Calculated properties

[HSE06] SnGeO3 in R-3, +2% uniaxial strain along [11-20], other dimensions held: computed band gap = 2.89 eV
[DD-RSH-CAM] SiP2O7 (silicon pyrophosphate) in P63/m: computed minimum vertical band gap = 11.16 eV
[HSE06+D3(BJ)] C4H8N10O8 in P-1, biaxially strained by +0.8% in the (010) plane (remark: doubtful): electron effective mass m* = 4.05 mₑ
[r2SCAN] Cs1 Cu1 Se1 in P63/mmc: G_Hill = 22.72 GPa, VRH-averaged elastic modulus E = 56.72 GPa, elastic stiffness c11 = 83.66 GPa, elastic stiffness c12 = 29.14 GPa, elastic stiffness c13 = 14.62 GPa
[PBEsol] Fe2 Ge1 Zn3 in P63/mmc: atomic volume = 13.3 Å^3/atom
[HSE06+D3(BJ)] orthorhombic benzene (C6H6): electron effective mass m* = 1.63 mₑ
[PBEsol+SOC] Ga1 Mn1 Ni2 in I4/mmm: magnetic moment = 1.00 Bohr magnetons per atom [lab value: Ga1 Mn1 Ni2 (L21, Fm-3m): saturation moment per atom 1.04 μB (spontaneous magnetisation at 4.2 or 5 K)]
[r2SCAN] ordered In0.5Ga1.5O3 in Cm: atomic volume = 11.7 Å^3/atom
[PBEsol] La2 Ni1 O6 V1 in R-3, under 4.5 GPa pressure: atomic volume = 11.3 Å^3/atom
[LDA] Ge1 O8 Si1 Sr4 in Cmmm (remark: doubtful: it includes the strain energy of another functional's geometry): ΔEf = -3.02 eV/atom
[SOGGA] Fe1 Ir2 Zn1 in P4/mmm (remark: not the ground state): elastic stiffness c12 = 108.4 GPa, elastic stiffness c13 = 211.4 GPa, elastic stiffness c33 = 340.4 GPa, elastic stiffness c44 = 134.4 GPa, largest local spin magnetic moment μ_spin = 1.581 μB, ν (Hill average) = 0.302
[r2SCAN] Ag1 B2 F8 Pd1 in P-3m1: ΔEf = -2.29 eV/atom
[PET-OMAD-S (machine-learned potential)] Ge1 Sr1 Te2 in P4/mmm: ΔEf = -0.79 eV/atom
[MACE-MPA-0 (machine-learned potential)] Fe2 Ni2 Pt3 in C2/m: atomic volume = 13.5 Å^3/atom
[HSE06] Co2 Lu2 O3 Se2 in I4/mmm (remark: not the ground state): magnetic moment = 0.67 Bohr magnetons per atom
[HSE06] Ag9Cu in Pmmm (remark: doubtful: the k-mesh, or the interpolation on it, may be too coarse): DOS near EF (about ±0.2 eV) = 0.222 states/eV per atom
[PBEsol] Al1 Cu1 Ti2 in Pmmm: atomic volume = 14.7 Å^3/atom
[PBEsol] Bi2 Cs1 Na1 O12 Ti4 in Amm2 (remark: doubtful): electron effective mass m* = 0.54 mₑ
[r2SCAN-L] TiAlN2 in Pmmn: DOS near EF (about ±0.4 eV) = 0.336 states/eV per atom
[MGGAC] Br6 Li2 Re1 in P-31m (remark: not the ground state): largest local spin magnetic moment μ_spin = 2.441 μB
[MACE-MPA-0 (machine-learned potential)] Al2 Ga1 Ni4 Y1 in R-3m: elastic stiffness c44 = 44.17 GPa, ν (Hill average) = 0.322, vL (polycrystal) = 5.128 km/s, speed of sound (shear waves, polycrystal) = 2.627 km/s, Debye temperature from elastic wave velocities = 357.7 K
[PBEsol] Au1 Lu1 Te2 in R-3m (remark: without LO-TO splitting): ω_max(Γ) = 128 cm⁻¹
[PBEsol] F6 Rh1 Zn1 in P-3: atomic volume = 12.2 Å^3/atom
[PBEsol] Co3 Ti1 in I4/mmm: atomic volume = 11.3 Å^3/atom [lab value: Co3 Ti1 (Pm-3m): volume 11.80 Å³/atom (diffraction)]
[SOGGA] FeB-type manganese monoboride in Pnma, moments aligned ↑↑↓↓ (remark: doubtful: it includes the strain energy of another functional's geometry): energy relative to the ferromagnetically initialized state = 64.05 meV per Mn atom
[rev-vdW-DF2] Al2 As3 Ga5 N4 in Imm2: DOS near EF (about ±0.4 eV) = 0.140 states/eV per atom
[Stillinger-Weber (force field)] ordered HgSe0.8Te0.2 in P3m1, -1.5% [0001] uniaxial strain, lateral dimensions fixed: ΔE vs. the undeformed cell = 1.626 meV per atom, σ_uniaxial (tensile > 0) = -1.196 GPa
[WC] Ga1 Sc1 Zn2 in Cmcm, keeping the YZn2Ga lattice: DOS near EF (about ±0.2 eV) = 0.381 states/eV per atom
[GAM] Cr1 Ru8 in I4/mmm: ΔEf = 0.14 eV/atom
[r2SCAN] BeO in Fm-3m: reciprocal of the direction-averaged inverse hole effective mass = 0.973 mₑ, G_Hill = 155.8 GPa, VRH-averaged elastic modulus E = 390.0 GPa, elastic stiffness c11 = 325.5 GPa, elastic stiffness c12 = 229.9 GPa [lab value: BeO (P63mc): Young's modulus 345 GPa (ceramic, 99.5% pure); BeO (bromellite, P63mc): shear modulus 162 GPa (298 K)]
[HSE06+D3] O in P42/mnm, at 6 GPa: magnetic moment = 1.00 Bohr magnetons per atom
[r2SCAN] calcium ferrite-type CaAl2O4 in Pnma, biaxially strained by -3% in the (001) plane: longest O bond length in the first coordination shell = 2.004 angstrom, εzz (z normal to the (001) plane) = 1.983 %